[DFT (r2SCAN)] wolframite-type NiWO₄, In_Ni, 1 out of 4 (remark: not the ground state): a-axis length = 4.669 Å, cell parameter along the b axis = 5.694 Å, unit-cell parameter c = 4.964 Å, ⟨dNN⟩ (dopant site, 6-fold coordination) = 2.133 Å, relative change in mean atomic volume = 3.754 %
[DFT (PBEsol)] Ti₄CoPd in P4/mmm, No. 123, (110) facet, slab thickness = 8.5 Å: work function = 4.12 eV
[DFT (PBEsol)] CaPd₄Bi₂ in P4₂/mnm, No. 136, (100) facet, slab thickness = 12.0 Å: density of states within about 0.2 eV of the Fermi energy = 0.602 states/eV per atom
[HSE03] zinc-blende CdSe, Ti_Cd, 1 out of 16: theoretical widest band gap in the vicinity of the Fermi level = 1.093 eV, theoretical energy gap between occupied and unoccupied states = 0.331 eV, net spin magnetisation per cell = 2 Bohr magnetons, maximum site-projected spin moment = 1.655 Bohr magnetons; vs experiment: undoped CdSe (sphalerite, F-43m): band gap 1.7 eV (300 K, direct)
[SevenNet-l3i5+D3(BJ) (machine-learned potential)] BaOsF6 in R-3m: enthalpy of formation = -2.63 eV per atom
[r2SCAN-L] Ru2Al3 in I4/mmm, Bi substituting for Ru, 1 in 10 (remark: doubtful: the average over energy may be far from the value at the Fermi level itself, and can even change the other way): density of states within about 0.4 eV of the Fermi energy = 0.299 states/eV per atom
[DFT (PBEsol)] Al₃As₂Sb in P6₃mc, No. 186, (101̄0) facet, slab thickness = 10.7 Å: IP = 4.79 eV
[DFT (PBEsol)] Sn₂Ge₂SeTe₃ in Cm, No. 8: enthalpy of formation = -0.22 eV per atom
[DFT (PBEsol)] TiPdNiAu in I4̄m2, No. 119, (100) facet, slab thickness = 5.8 Å: surface energy σ = 2.25 J m-2
[DFT (r2SCAN)] Ti3Fe2Pd in P4/mmm, (110) surface, 4.1 Å film: work function = 4.22 eV
[r2SCAN+rVV10] A15 V₃Al, Ag_Al, 1 out of 8: density of states within about 0.4 eV of the Fermi energy = 1.269 states/eV per atom, spin polarization near the Fermi level = -4.77 %, net spin magnetisation per cell = 7.413 Bohr magnetons, maximum site-projected spin moment = 0.264 Bohr magnetons
[MACE-MPA-0 (machine-learned potential)] MgScTiS₄ in Imma, No. 74, neutral V_Mg, relative to the pure elements, supercell of 28 atoms: formation enthalpy = 1.68 eV
[DFT (PBEsol)] RuB₂ in Pmmn, No. 59, (100) facet, slab thickness = 5.7 Å: work function = 5.17 eV
[PET-MAD-S 1.6 (machine-learned potential)] Zr₅CuSb₃ in P6₃/mcm, No. 193, Na_Zr (8-fold site), 1 out of 20: energy of substitution = 1.30 eV
[PET-MAD-S 1.6 (machine-learned potential)] HfTaCN in P3m1, No. 156: enthalpy of formation = -1.24 eV per atom
[DFT (r2SCAN)] CaTiSb₂ in R3̄m, No. 166, Zr_Ti, 1 out of 7: a-axis length = 4.118 Å, unit-cell parameter c = 21.77 Å, ⟨dNN⟩ (dopant site, 6-fold coordination) = 2.927 Å, relative change in mean atomic volume = 1.097 %
[hybrid DFT (HSE06)] Pt₂GeBi in Pbcm, No. 57: theoretical energy gap = 0.00 eV
[MS-PBEl] Sn₃PtS₈ in P2/m, No. 10, nanosheet, N = 2 layers: IP = 6.48 eV
[DFT (r2SCAN)] ScAl₂B₃N₆ in Cm, No. 8, Ge_Al (site 2 of 2), 1 out of 6: energy of substitution = 4.47 eV
[GAM] Cu2HgSnS4 in I-42m, Ni substituting for Cu, 1 in 8: theoretical energy gap between occupied and unoccupied states = 0.000 eV
[optPBE-vdW] YBiO₃ in C2/c, No. 15: theoretical widest band gap in the vicinity of the Fermi level = 3.264 eV, theoretical energy gap between occupied and unoccupied states = 3.264 eV; vs experiment: YBiO3 (defective fluorite-type cubic, Fm-3m): smallest direct gap 3.6 eV (film, spectroscopic ellipsometry and optical transmission)
[DFT (LDA)] rock-salt PuBi (remark: not the ground state): net spin moment = 2.53 μB per atom
[DFT (r2SCAN)] BaFe₂B₂O₇ in R32, No. 155, Ru_Fe, 1 out of 6 (remark: not the ground state): net spin magnetisation per cell = 24 Bohr magnetons, maximum site-projected spin moment = 4.087 Bohr magnetons
[vdW-DF3-opt1] LaYRuCu in F4̄3m, No. 216, (110) facet, slab thickness = 12.2 Å: work function = 3.18 eV
[SevenNet-0 (machine-learned potential)] Cu₄Al₃GaTe₈ in C2, No. 5: G_Hill = 17.40 GPa, Young's modulus (Voigt–Reuss–Hill average) = 46.81 GPa, highest zone-center phonon frequency of the computed cell = 305.3 cm⁻¹, mixing energy relative to CuGaTe₂ and CuAlTe₂ in the I4̄2d structure = -1.836 meV atom⁻¹, νH = 0.345, polycrystalline longitudinal elastic wave velocity vl = 3.733 km/s
[WC] Sn₃S₂Se₄, nanosheet: hole conductivity effective mass (directional harmonic mean) = 0.394 m₀
[r2SCAN+D3(BJ)-ATM+SOC] SrPdSb in P6̄m2, No. 187 (remark: doubtful: it includes the strain energy of another functional's geometry): enthalpy of formation = -1.02 eV per atom
[DFT (PBEsol)] Ca₃PtAl₃Sn₂, (101̄0) surface slab, about 12 Å thick, orientation given in the ordered crystal's axes, with strontium in place of the outermost calcium: mean nearest-neighbor separation = 2.820 Å, separation of the outermost nuclei along the surface normal = 11.76 Å, nearest-neighbor distance between a substituted site and the rest of the film = 3.054 Å
[r2SCAN+D3(BJ)-ATM] RuPt in P4/nmm, No. 129: enthalpy of formation = -0.04 eV per atom
[DFT (PBEsol)] BaNiGe in Pnma, No. 62: enthalpy of formation = -0.52 eV per atom
[DFT (PBEsol)] IrNiCuAl₂Ga in I4mm, No. 107: density of states within about 0.4 eV of the Fermi energy = 0.296 states/eV per atom, mixing energy relative to IrNiCuAl₃ and IrNiCuGa₃ in the P4mm structure = 20.80 meV atom⁻¹
[DFT (r2SCAN)] WAl₅ in P6₃22, No. 182, Sn_W, 1 out of 8: a-axis length = 4.888 Å, unit-cell parameter c = 8.954 Å, ⟨dNN⟩ (dopant site, 12-fold coordination) = 2.906 Å, relative change in mean atomic volume = 2.178 %